DFT results

compound, space group, case, functional, remark, result, expt.
ordered Ba0.5Ca0.5PtGa, P-3m1, "magnesium-on-calcium substitution (MgCa), 1 in 4", r²SCAN, doubtful, c-axis length 8.037 angstrom, -
ordered In0.2Ga0.8P, R3m, "zinc-on-gallium substitution (ZnGa) (site 2 of 4), 25% Zn", r²SCAN, doubtful: two programs disagree under PBEsol, c-axis length 48.22 angstrom, -
PtPd9Bi2, P4/mmm, "zinc-on-palladium substitution (ZnPd) (site 2 of 4), 1 in 18", r²SCAN, -, c-axis length 12.33 angstrom; avg. dopant–NN distance (12 neighbors) 2.873 angstrom; change in cell volume per atom 0.514 %, -
Hf4SSeTe6, Pm, "In substituting for Hf (site 2 of 4), 25% In", r²SCAN+D3(BJ), doubtful, c-axis length 13.97 angstrom, -
ordered Sn0.5Ge0.5S0.5Se1.5, P2_1/m, "bromine-on-sulfur substitution (BrS), 1 in 4", r²SCAN+D3(BJ), doubtful, c-axis length 12.71 angstrom, -
Cu3SbSe4, I-42m, "Pb substituting for Cu (site 2 of 2), 16.7% Pb", r²SCAN, -, c-axis length 11.01 angstrom; avg. dopant–NN distance (4 neighbors) 2.898 angstrom; change in cell volume per atom 7.706 %, -
CuGa2AsSe2, I-4m2, "tin-on-arsenic substitution (SnAs), 1 in 9", r²SCAN, doubtful, c-axis length 16.97 angstrom, -
NiAl2O4, I41/amd, "Mo substituting for Al, 1 in 8", GGA-PBEsol, doubtful, c-axis length 8.111 angstrom; avg. dopant–NN distance (6 neighbors) 2.046 angstrom; change in cell volume per atom 2.055 %, -
NaIn2BiI6, R3, "Br substituting for I (site 1 of 2), 16.7% Br", HSE, -, c-axis length 21.41 angstrom; avg. dopant–NN distance (4 neighbors) 3.189 angstrom; change in cell volume per atom -3.331 %, -
rhombohedral barium cyanamide, -, "calcium-on-barium substitution (CaBa), 1 in 12", HSE, -, c-axis length 7.355 angstrom; avg. dopant–NN distance (10 neighbors) 2.786 angstrom; change in cell volume per atom -2.748 %, -
AgNCO, P21/m, "Pd substituting for Ag, 1 in 8", rVV10, doubtful, c-axis length 5.722 angstrom, -
PdFeCl4, I-4, -, r²SCAN, -, c-axis length 6.402 angstrom, -
CaHBr2, P-1, "I substituting for Br (site 2 of 2), 1 in 16", HSE, doubtful: the cell may not be fully relaxed, c-axis length 10.29 angstrom; change in cell volume per atom 4.475 %, -
ordered PbS0.5Se0.5, P4mm, "gold-on-lead substitution (AuPb) (next to 4 S and 2 Se), 25% Au", rVV10, -, c-axis length 5.847 angstrom; avg. dopant–NN distance (6 neighbors) 2.975 angstrom; change in cell volume per atom -2.795 %, -
AgGa6, P4/mmm, "tin-on-gallium substitution (SnGa) (12-fold site), 1 in 24", r²SCAN, doubtful, c-axis length 8.027 angstrom, -
SnSi4Ge4C, P1, -, GGA-PBEsol, -, c-axis length 10.19 angstrom; ρ 4.480 g/cc; avg. NN distance rNN 2.233 angstrom; mean Sn NN distance 2.226 angstrom, -
Ba2HfO4, I4/mmm, -, HSE, -, c-axis length 13.43 angstrom; ρ 7.429 g/cc; avg. NN distance rNN 2.241 angstrom; average distance between Hf and its 6 nearest neighbours 2.080 angstrom, -
tetragonal scheelite BVO, I4_1/a, "phosphorus-on-bismuth substitution (P_{Bi}), 1 in 4", HSE, -, c-axis length 12.30 angstrom; avg. dopant–NN distance (8 neighbors) 2.571 angstrom; change in cell volume per atom 7.319 %, -
ordered Mg0.5Hg0.5I, P6_3/mmc, "chlorine-on-iodine substitution (ClI), 6.25% Cl", HSE, "doubtful: the cells may differ in a second way, such as a distortion that only some of them made, so their differences needn't come from the stated change", c-axis length 24.57 angstrom; change in cell volume per atom -1.884 %, -
Ag3AsO4, R3c, "H substituting for O (1-fold site), 1 in 16", r²SCAN, doubtful, c-axis length 10.70 angstrom, -
kusachiite (copper bismuth oxide), -, "selenium-on-oxygen substitution (SeO), 1 in 16", r²SCAN, not the ground state, c-axis length 5.959 angstrom; ⟨dNN⟩ at the dopant site 2.339 angstrom; change in cell volume per atom 5.601 %, -
ordered CdS0.75Se0.25, R3m, "indium-on-cadmium substitution (InCd) (site 1 of 8), 1 in 24", r²SCAN, doubtful: two programs disagree under PBEsol, c-axis length 82.49 angstrom, -
Pd2Si, P31m, "Ca substituting for Pd (4-fold site), 1 in 18", r²SCAN, -, c-axis length 3.491 angstrom; avg. dopant–NN distance (4 neighbors) 2.840 angstrom; change in cell volume per atom 4.960 %, -
rhombohedral arsenic tritelluride, -, -, HSE06+D3, doubtful: two programs disagree under rVV10, c-axis length 29.34 angstrom; average interlayer spacing 9.780 angstrom, "a = 4.047, c = 29.492 Å (300 K, powder diffraction)"